First-principles data

formula & symmetry & case & method & result & lab value \\
\hline
GeO2 & C2/m & - & HSE06 hybrid DFT & calculated least direct gap 4.14 eV; density 6.07 g/cm³; energy above competing phases 25 meV/atom & GeO2 (phase not stated): density 4.228 g/cm³ (298 K); GeO2 (rutile, P42/mnm): band gap 4.6 eV (single crystal, spectroscopic ellipsometry) \\
monoclinic Co3ZrO5 & P2_1/c, No. 14 & - & r2SCAN+U+rVV10 & formation energy -2.04 eV per atom & - \\
trigonal Ti4Co3Pd9 & P-3m1, No. 164 & double counting: fixed, bands: pbesol, kelvin: 600 & PBEsol+DMFT at 600 K with a fixed double counting & magnetic ions' share of the states at the poorer edge of the gap by DMFT, taken as 0 if there is no gap or a wide band sets it 0.00 % & - \\
triclinic Mg6ZnFe17O31N & P1, No. 1 & - & r2SCAN meta-GGA & density 4.66 g/cm³; energy above competing phases 57 meV/atom; cohesive energy 5.16 eV/atom & - \\
Cu3MgFe8O16 & P-4m2 & - & r2SCAN+U & volume 10.7 Å³ per atom & - \\
tetragonal ZrSeF2 & I-4m2, No. 119 & - & r2SCAN+rVV10 & calculated least direct gap 2.05 eV & - \\
SiSe & C2 & - & r2SCAN+rVV10 & volume 23.7 Å³ per atom & - \\
hexagonal LiMoAsS & P6_3mc, No. 186 & - & r2SCAN+rVV10 & density 5.45 g/cm³; energy above competing phases 50 meV/atom; cohesive energy 4.28 eV/atom & - \\